| formula | space group | system | lab value | theory | refractive index at 589 nm including excitonic effects |
|---|---|---|---|---|---|
| Ga4AlBN6 | R3 | at p = 4 GPa | - | HSE06+BSE | 2.377 |
| AlN | F-43m | biaxially strained by +3% in the (001) plane | unstrained AlN (wurtzite, P63mc): refractive index 2.25 (at 400 nm) | HSE06+BSE | 2.305 |
| MgGa4O7 | C2/c | at p = 6 GPa | - | HSE06+BSE | 1.887 |
| GaAlN2 | R3m | +1% uniaxial strain along [11-20], other dimensions held | - | HSE06+BSE | 2.391 |
| Sr2ZnS2F2 | P-4m2 | - | - | G0W0+BSE | 2.092 |
| Be3ZnO4 | I-42m | - | - | HSE06+BSE | 1.815 |
| sinoite (Si2N2O) | - | [001]–[100] shear strain: +2.25% | unstrained Si2N2O (sinoite, Cmc21): refractive index 1.855 (at 589 nm, middle principal value) | HSE06+BSE | 1.921 |
| Ca3MgO4 | Pmmm | - | - | HSE06+BSE | 1.939 |
| CN | Pnnm | biaxially strained by -3% in the (010) plane | CN (Pbca): refractive index 1.462 (film, at 670 nm, 100 K, two-laser interferometry) | HSE06+BSE | 2.289 |
| 2H-ZnS | - | -1.2% strain applied along the [11-20] axis | unstrained ZnS (cubic, F-43m): refractive index 2.36 (polycrystal, at 600 nm, CVD, hot isostatically pressed, multispectral grade) | HSE06+BSE | 2.601 |
| MgSb2O6 | P-31m | - | MgSb2O6 (bystromite, P42/mnm): refractive index 1.885 (at 589 nm) | HSE06+BSE | 1.903 |
| chalcopyrite BeGeN2 | - | biaxially strained by +1.6% in the (001) plane | - | HSE06+BSE | 2.341 |
| m-ZrO2 | - | at p = 10 GPa | ZrO2 (baddeleyite, P21/c) at ambient pressure: refractive index 2.2 (at 589 nm) | HSE06+BSE | 2.330 |
| BaHOBr | P3m1 | - | - | HSE06+BSE | 1.920 |
| YLu2ScO6 | P1 | - | - | HSE06+BSE | 2.006 |
| CaBiBO4 | C2/m | - | - | HSE06+BSE | 2.189 |